Calculated properties

compound  symmetry  case  functional  remark  result  measured
YScSb  P4/nmm  -  vdW-DF-cx  -  density of states N(E) averaged over approximately EF ± 0.2 eV 0.866 states/eV per atom  -
Heusler Pd2InMg  -  -  r2SCAN meta-GGA  -  density of states N(E) averaged over approximately EF ± 0.2 eV 0.358 states/eV per atom; Fermi velocity averaged over the Fermi surface 10.14 10⁵ m/s; ħω_p (directional average) 8.007 eV; direction-averaged ρλ 8.321 10⁻¹⁶ Ω m²  -
Zr2Fe  Cmcm  -  DFT-LDA  -  density of states N(E) averaged over approximately EF ± 0.2 eV 0.887 states/eV per atom; highest spin moment of any atom 0.001 μ_B  -
ZrTa3C4  Pm-3m  -  DFT (PBEsol)  -  density of states N(E) averaged over approximately EF ± 0.2 eV 0.289 states/eV per atom  -
AgNi4Zn5  P4/mmm  -  r2SCAN meta-GGA  -  density of states N(E) averaged over approximately EF ± 0.2 eV 0.338 states/eV per atom  -
Ga3Sb2  P-3m1  -  DFT (PBEsol)  -  density of states N(E) averaged over approximately EF ± 0.2 eV 0.360 states/eV per atom; ħω_p (directional average) 5.214 eV; ab-plane unscreened plasma frequency 5.240 eV; free-carrier plasma energy in the c direction 5.161 eV; direction-averaged ρλ 16.83 10⁻¹⁶ Ω m²; product of resistivity and electron mean free path in the ab plane 16.36 10⁻¹⁶ Ω m²  -
Au2CuSb2Sn  R3m  -  r2SCAN meta-GGA  doubtful: it relaxed to a cell whose proportions differ from the given one's by over 8%  density of states N(E) averaged over approximately EF ± 0.2 eV 0.398 states/eV per atom  -
Nb3Rh  Fm-3m  -  WC  -  density of states N(E) averaged over approximately EF ± 0.2 eV 0.660 states/eV per atom; Fermi velocity averaged over the Fermi surface 3.646 10⁵ m/s  -
SrAg2Ge2  I4/mmm  on the lattice of SrNi2Ge2  r2SCAN+SOC  -  density of states N(E) averaged over approximately EF ± 0.2 eV 0.236 states/eV per atom  -
Si4GeC3  P-43m  -1.6% biaxial strain in the (001) plane  r2SCAN+D3(BJ)  -  density of states N(E) averaged over approximately EF ± 0.2 eV 0.124 states/eV per atom; elastic strain energy 6.669 meV per atom; ⟨σ∥⟩ (tension positive) -5.388 GPa  -
La4Pd2Zn2BC  I4/mmm  +2.4% uniaxial strain parallel to [100]  MS0  -  density of states N(E) averaged over approximately EF ± 0.2 eV 0.570 states/eV per atom  -
rhombohedral lanthanum orthoferrite  R-3c  -1% uniaxial strain parallel to [0001]  optB86b-vdW  -  density of states N(E) averaged over approximately EF ± 0.2 eV 0.676 states/eV per atom; spin polarization near the Fermi level -54.29 %; highest spin moment of any atom 2.937 μ_B  unstrained LaFeO3 (Pnma): ordered moment 3.77 μB (powder, for Fe, time-of-flight neutron diffraction)
CuGeBi  P3m1  -  DFT-LDA  -  density of states N(E) averaged over approximately EF ± 0.2 eV 0.366 states/eV per atom; Fermi velocity averaged over the Fermi surface 9.458 10⁵ m/s  -
CoPdCu2In  P3m1  -  DFT (PBEsol)  not the ground state  density of states N(E) averaged over approximately EF ± 0.2 eV 1.177 states/eV per atom; spin polarization near the Fermi level -66.53 %; C11 168.3 GPa; C12 136.0 GPa; C13 86.40 GPa; C33 216.5 GPa  -
LuCoIrGe2  I-4m2  -  r2SCAN meta-GGA  -  density of states N(E) averaged over approximately EF ± 0.2 eV 0.361 states/eV per atom; Voigt–Reuss–Hill shear modulus 77.01 GPa; polycrystalline Young's modulus (Hill) 198.9 GPa; C11 241.2 GPa; C12 118.5 GPa; C13 110.2 GPa  -
CoPtGe2Si2  R-3m  -  HSE06 hybrid DFT  -  density of states N(E) averaged over approximately EF ± 0.2 eV 0.181 states/eV per atom  -